Simulation summary

According to r²SCAN+D3(BJ), YCu2Sc2Te2O4 (space group I4/mmm) has a volume of 16 Å³ per atom. At the r²SCAN-L level, thortveitite-type Ge₂In₂O₇ (+3% [001]/[010] shear strain) shows a hole mass (harmonic mean over directions) of 1.299 m_e, an energy relative to the unstrained cell of 2.309 meV/atom and a shear stress of 1.925 GPa. At the GGA-PBEsol level, CGe₄Pb₄Sn (space group I-4m2) shows a volume of 28 Å³ per atom. At the BEEF-vdW level, Cu₉GeIn₂ (space group P4/mmm) shows a density of states within about 0.4 eV of the Fermi level of 0.326 states/eV per atom. According to HSE, Ir5GaAl4 (space group P4/mmm) (+1.5% shear strain between [110] and [001]) has a density of states within about 0.2 eV of the Fermi level of 0.170 states/eV per atom, an energy relative to the unstrained cell of 1.256 meV/atom and a shear stress of 2.001 GPa. At the rSCAN level, NbSi (space group Amm2) (remark: doubtful: it includes the strain energy of another functional's geometry) shows an energy relative to the Cmmm structure of -13.46 meV/atom. At the GGA-PBEsol level, Cu₉Ga₂Zn (space group P4/mmm) shows a lattice constant a of 3.638 Å, a lattice constant c of 10.91 Å, a density of 8.927 g/cm³ and a mean distance to the nearest neighbour of 2.567 Å. At the r²SCAN+D3(BJ) level, ZrTi2SnS8 (space group P2) (on the lattice of ZrTi2SnSe8) shows a mean distance to the nearest neighbour of 2.486 Å and a mean distance from the S site to its 3 nearest neighbours of 2.538 Å. At the r²SCAN level, Co₂Fe₅Ni (space group P4₂/mmc) (remark: doubtful: it includes the strain energy of another functional's geometry) shows an energy of formation of -0.1 eV per atom. At the GGA-PBEsol level, Ni₅RhTaW (space group Amm2) shows a lowest optical phonon at the zone centre (negative if imaginary) of 92.95 cm⁻¹. According to mBEEF, Ge₂SiSn (space group Pmc2₁) (remark: doubtful: it includes the strain energy of another functional's geometry) has an energy of formation of 0.1 eV per atom. At the MACE-MPA-0+D3(BJ) (machine-learned potential) level, LaSc3S6 (space group Imm2) shows a volume of 22 Å³ per atom. At the mBEEF level, KAlSiO4 (space group I-4) (-0.5% biaxial strain in the (001) plane) shows a mean electron mass of 0.54 electron masses. When Nb5Se4 (I4/m) is measured, a = 9.871, c = 3.453 Å (Ti5Te4 type). At the r²SCAN level, Nb₅Se₄ (space group I4/m) shows a lattice constant a of 9.945 Å, a lattice constant c of 3.449 Å, a density of 7.599 g/cm³ and a mean distance to the nearest neighbour of 2.639 Å. According to LDA, C₁₀H₆As₄O₄ (space group Fmmm) has a volume of 13 Å³ per atom. According to LDA, KAlO2 (space group Pbca) (+0.8% biaxial strain in the (001) plane) has an energy relative to the unstrained cell of 0.583 meV/atom and a mean in-plane stress, positive in tension of 0.871 GPa. At the GGA-PBEsol level, AgCuAl4 (space group C2/m) shows a volume of 15 Å³ per atom. According to GGA-PBEsol, Al6Si5 (space group R-3c) (on the lattice of Al6Ge5) has an elastic Debye temperature of 524.2 K. At the PET-OMat-S (machine-learned potential) level, IrNi4CuAl4 (space group Cm) (+1.5% biaxial strain in the (100) plane) shows a volume of 12 Å³ per atom. At the GGA-PBEsol level, Fe₂HfPd₉ (space group P4/mmm) (remark: without LO-TO splitting) shows a top optical phonon of 216 cm⁻¹. At the rev-vdW-DF2 level, HfPt₂Se₅Te (space group P3m1) shows a density of states within about 0.2 eV of the Fermi level of 0.142 states/eV per atom. Experiment gives Co (cubic close-packed (fcc), nanocrystalline, Fm-3m) an ordered moment of 1.8 μB (film, 21.6 nm, for Co, 300 K, SQUID magnetometry). According to WC, Co (space group Fm-3m) (up-up-down-down spin configuration) has a density of states within about 0.4 eV of the Fermi level of 2.330 states/eV per atom, a largest spin moment on one atom of 0.000 μB and an energy relative to the parallel start of 139.3 meV per Co atom. At the PBEsol+DMFT level, Ba₂CMo₂O₅ (space group P4/mmm) shows a largest lasting moment of a d shell in the paramagnet of 0.249 μB, a largest instantaneous moment of a d shell of 1.696 μB and a mass enhancement of the quasiparticles of 1.245. At the GGA-PBEsol level, Cd₅SSeTe₃ (space group Cm) shows a volume of 31 Å³ per atom. According to r²SCAN, C₂Hf₃Te₂Ti (space group P-3m1) has a density of states within about 0.4 eV of the Fermi level of 0.254 states/eV per atom. At the HSE level, Se₈TaTi₃ (space group P-3m1) shows a density of states within about 0.4 eV of the Fermi level of 0.256 states/eV per atom. At the GGA-PBEsol level, Hf2TiWC4 (space group C2/m) shows a volume of 11 Å³ per atom. According to r²SCAN+rVV10, Bi₂GeSb₂Se₇ (space group P3m1) has a mean electron mass of 0.16 electron masses. At the r²SCAN level, Al8C2S7O (space group Cm) (+1.5% biaxial strain in the (010) plane, other dimensions held) (remark: doubtful) shows a hole mass (harmonic mean over directions) of 1.173 m_e. Experiment gives BaCrO4 (Pnma) at ambient pressure a volume of 15.38 Å³/atom (diffraction). According to r²SCAN, BaCrO₄ (space group I4₁/a) (at 5 gigapascals) has a volume of 15 Å³ per atom. As measured, Ge (Fd-3m) has a volume of 22.64 Å³/atom (298 K, diffraction). According to LDA, Ge (space group R-3m) has a volume of 19 Å³ per atom. According to AM05, Ca₂O₈Si₃ (space group C2/m) has a calculated smallest direct gap of 4.776 eV.